Calculated properties

PbS (P2$_{1}$/m, No. 11), at 6 gigapascals by PET-OMAD-S (machine-learned potential) → volume per atom 24 Å³ per atom; vs measured: PbS (Fm-3m) at ambient pressure: volume 26.15 Å³/atom (diffraction)
FeMn$_{2}$Pt$_{2}$Ni$_{4}$ (Immm, No. 71) by BEEF-vdW (remark: not the ground state) → density of electronic states g(E) within roughly 0.4 eV on either side of the Fermi level 1.286 states/eV per atom, spin polarization near E$_{F}$ 2.11 %, maximum spin magnetic moment on a single atom 3.096 μ_B
ScHfB4 (Immm) by MS0 (remark: doubtful: it includes the strain energy of another functional's geometry) → enthalpy of formation -0.9 eV atom⁻¹
K$_{2}$Li$_{2}$TiSe$_{4}$ (C222, No. 21), +0.75% shear, axes [100] and [001] by DFT-PBEsol → low-frequency dielectric constant 12
ordered Si$_{0.1}$Ge$_{0.9}$ (I-4m2, No. 119), -1.6% [110] uniaxial strain by DFT-HSE06 (remark: without LO-TO splitting) → highest-frequency Γ mode without LO–TO splitting 407 cm⁻¹
ZnRuGa (Pmmm, No. 47) by LDA (VWN) → density of electronic states g(E) within roughly 0.2 eV on either side of the Fermi level 0.499 states/eV per atom, mean Fermi speed 5.806 10⁵ m/s
titanite-type CaSi2O5 (C2/c) by rigid-ion Morse (force field) → volume per atom 11 Å³ per atom; vs measured: volume 10.00 Å³/atom (diffraction)
Tl$_{2}$LiYI$_{6}$ (Fm-3m, No. 225) by DFT-HSE06 → volume per atom 41 Å³ per atom
HfVI6 (P-31m) by v2-sregTM (remark: not the ground state) → average electron effective mass 0.77 m₀
RhAg$_{5}$ (P4/mmm, No. 123) by DFT (LDA) → volume per atom 16 Å³ per atom
InCuHgSiS$_{4}$ (I-4, No. 82) by DFT-HSE06 → enthalpy of formation -0.3 eV atom⁻¹
Hf$_{2}$TiRu$_{3}$Fe$_{3}$Si$_{3}$ (Imm2, No. 44) by DFT-PBEsol → modulus of rigidity (Hill average) 118.7 GPa, polycrystalline Young's modulus (Hill) 306.1 GPa, isotropic Poisson ratio (VRH) 0.289, polycrystalline longitudinal sound velocity 6.269 km/s, transverse acoustic velocity v$_{T}$ in polycrystalline form 3.416 km/s
Li$_{2}$ZnBr$_{2}$Cl$_{2}$ (Cmm2, No. 35) by DFT-PBEsol → volume per atom 25 Å³ per atom
K$_{2}$InH$_{5}$ (P4/mmm, No. 123) by DFT (LDA) → compression modulus 21 GPa
ordered W$_{0.5}$Mo$_{0.5}$ (Cmmm, No. 65), at the lattice parameters of TaMo by DFT-HSE06 → density of electronic states g(E) within roughly 0.2 eV on either side of the Fermi level 0.355 states/eV per atom, mean Fermi speed 9.409 10⁵ m/s
Ba$_{3}$Se$_{2}$Te (P-3m1, No. 164) by GLLB-SC → computed bandgap 3.5 eV